With MS2, we obtain for rhombohedral bismuth telluride (R-3m, #166) (remark: doubtful: the gap is so narrow that the bands may be inverted) a direction-averaged hole mass mh (harmonic mean) of 0.055 m_0. In experiments on Bi2Te3 (R-3m), the hole mass is 0.2 m_e (300 K).
With DFT (r2SCAN), we obtain for matlockite-type SrFCl (P4/nmm, #129) (under uniaxial strain of +1.5% in the [100] direction) (remark: doubtful) a direction-averaged hole mass mh (harmonic mean) of 1.622 m_0.
With DFT-PBE, we obtain for monoclinic BST50 (Pm, #6) (biaxially strained by +2.4% in the (100) plane) a direction-averaged hole mass mh (harmonic mean) of 1.254 m_0.
Calculations on wurtzite indium phosphide (biaxially strained by -3% in the (11-20) plane) with DFT-PBEsol yield a direction-averaged hole mass mh (harmonic mean) of 0.169 m_0, an energy difference ΔE with respect to the unstrained lattice of 18.11 meV/atom and an average in-plane stress (σxx + σyy)/2 (tensile > 0) of -3.673 GPa. Experimentally, InP (P63mc) has a hole mass of 0.81 m_e (nanostructure, along c, magneto-photoluminescence up to 29 T).
With PBE+U, we obtain for monoclinic GeSiN2O (P21, #4) (remark: doubtful) a direction-averaged hole mass mh (harmonic mean) of 8.359 m_0.
Calculations on monoclinic SnSSe (C2/m, #12) (under uniaxial strain of -1% in the [010] direction) with r²SCAN+rVV10 (remark: doubtful) yield a direction-averaged hole mass mh (harmonic mean) of 0.398 m_0.
Calculations on tetragonal ordered In0.75Ga0.25Te (I422, #97) with optB88-vdW (remark: doubtful: the gap is so narrow that the bands may be inverted) yield a direction-averaged hole mass mh (harmonic mean) of 0.371 m_0.
With DFT (LDA), we obtain for MgZnO2 (C2/m) (remark: doubtful) a direction-averaged hole mass mh (harmonic mean) of 0.941 m_0.